Calculated properties

Calculations on In2Al5As5Sb2 in R3m with HISS+SOC yield a calculated VBM–CBM gap of 1.32 eV.
Calculations on KRb2TeF in P4/mmm with TASK yield a calculated VBM–CBM gap of 4.63 eV.
With DFT (r2SCAN), we obtain for MgZnAl in I4mm a calculated VBM–CBM gap of 0.00 eV.
Calculations on Zr6Cr3NiIr2 in Cmmm with r²SCAN+rVV10 yield a calculated VBM–CBM gap of 0.00 eV.
Calculations on SrIrZn in P-6m2 with hybrid DFT (HSE06) yield a calculated VBM–CBM gap of 0.00 eV.
Calculations on In2GaAlAs4 in I-4 (using the In2GaAlP4 cell parameters) with r²SCAN0 yield a calculated VBM–CBM gap of 2.79 eV.
With BEEF-vdW, we obtain for TiAuB in Cmcm (on the lattice of TiCuB) a calculated VBM–CBM gap of 0.00 eV.
With HSEsol, we obtain for Ni6Cu2C in Fm-3m (on the lattice of Ni6Zn2C) a calculated VBM–CBM gap of 0.00 eV.
With DFT-PBEsol, we obtain for La4RuIrAg2 in Pm a calculated VBM–CBM gap of 0.00 eV.
With OFR2, we obtain for ReB2-type ruthenium diboride a calculated VBM–CBM gap of 0.00 eV. In experiments on RuB2 (orthorhombic layered, puckered boron honeycomb, Pmmn), the band gap is 0 eV (metallic, no gap).
Calculations on Sc3In3Ga2N8 in P2/m (+2.4% biaxial strain in the (010) plane, other dimensions held) with DFT (r2SCAN) yield a calculated VBM–CBM gap of 1.36 eV.
With WC, we obtain for CsKBi2O4 in C2 a calculated VBM–CBM gap of 2.13 eV.
Calculations on FePtNi in I4mm (under biaxial strain of +2.4% in the (110) plane, other dimensions fixed) with DFT (LDA) yield a calculated VBM–CBM gap of 0.00 eV.
With DFT-PBEsol, we obtain for FeRhCoSi in F-43m (-1% uniaxial strain along [001]) a calculated VBM–CBM gap of 0.00 eV.
Calculations on CsCl-type cobalt aluminide (+1% (111) biaxial strain) with hybrid DFT (HSE06) yield a calculated VBM–CBM gap of 0.00 eV. Experiment gives unstrained CoAl (Pm-3m) a band gap of 0 eV (metallic, no gap).
Calculations on CaAu2P in Cm with HISS yield a calculated VBM–CBM gap of 0.00 eV.